Calculated properties

With DFT-PBEsol, we obtain for La3YAs4 (space group Cmmm) a volume of 27.3 Å³ per atom.
Calculations on Au2 Zn3 (space group R-3m, no. 166) with DFT-HSE06 yield a volume of 15.8 Å³ per atom.
With CHGNet 0.3.0 (machine-learned potential), we obtain for ordered Ba3In0.5Ga0.5O5 (space group I-42m, no. 121) (-1.5% (001) biaxial strain) a volume of 18.4 Å³ per atom.
With DFT-HSE06, we obtain for SrW2O6 (space group C2/m) a volume of 14.0 Å³ per atom.
With DFT-r2SCAN, we obtain for γ''-NbNi3 (space group I4/mmm, no. 139) (+1% axial strain in the [110] direction) a volume of 12.1 Å³ per atom. As measured, unstrained NbNi3 (I4/mmm) has a volume of 12.14 Å³/atom (diffraction).
Calculations on Re2Se3Te (space group P-6m2) with r2SCAN+rVV10 yield a volume of 22.0 Å³ per atom.
With DFT-PBEsol, we obtain for Hg4STe3 (space group R3m) a volume of 32.1 Å³ per atom.
With DFT-PBEsol, we obtain for LaPd2Al3 (space group P6/mmm) a volume of 18.2 Å³ per atom. When it is measured, the volume is 18.51 Å³/atom (diffraction).
With r2SCAN+D3(BJ), we obtain for HfS3 (hafnium trisulfide) (space group P21/m, no. 11) (-4.5% axial strain in the [010] direction) a volume of 19.7 Å³ per atom.
Calculations on CsLiHgF6 (space group P312) with r2SCAN+D3(BJ)-ATM yield a volume of 18.4 Å³ per atom.
With HSE12s, we obtain for HfTaTi4 (space group C2/m) a volume of 18.2 Å³ per atom.
Calculations on Cu4 Sb1 Sn1 (space group P4/mmm, no. 123) with DFT-r2SCAN yield a volume of 16.0 Å³ per atom.